DFT results

[vdW-DF2] Pd [Fm-3m]: elastic stiffness c33 = 143 GPa, elastic stiffness c44 = 43.8 GPa, elastic stiffness c66 = 43.8 GPa [measured: C44 = 71.2 GPa (0 K, adiabatic)]
[r2SCAN+D4] Bi2ZnB2O7 [Pba2]: elastic stiffness c33 = 184 GPa, elastic stiffness c44 = 61.2 GPa, elastic stiffness c66 = 49.1 GPa
[HSE06+D3] B₆O [R-3m, No. 166]: elastic stiffness c33 = 501 GPa, elastic stiffness c44 = 194 GPa, elastic stiffness c66 = 251 GPa
[r²SCAN] TbB₄ (terbium boride) [P4/mbm, No. 127]: elastic stiffness c33 = 458 GPa, elastic stiffness c44 = 118 GPa, elastic stiffness c66 = 142 GPa
[B3LYP] YAlO3 [Pnma]: elastic stiffness c33 = 376 GPa, elastic stiffness c44 = 141 GPa, elastic stiffness c66 = 165 GPa
[vdW-DF-cx] ferroelectric NaNO₂: elastic stiffness c33 = 60.4 GPa, elastic stiffness c44 = 12.9 GPa, elastic stiffness c66 = 8.7 GPa
[DFT-LDA] LaPdBi [F-43m]: elastic stiffness c33 = 154 GPa, elastic stiffness c44 = 32.2 GPa, elastic stiffness c66 = 32.2 GPa
[r²SCAN] β-AgI [P6₃mc, No. 186]: elastic stiffness c33 = 40.4 GPa, elastic stiffness c44 = 4.2 GPa, elastic stiffness c66 = 4.6 GPa [measured: C33 = 35.4 GPa (β, single crystal, 298 K, constant electric field), C44 = 3.73 GPa (295 K), C66 = 3.99 GPa (wurtzite, 298 K)]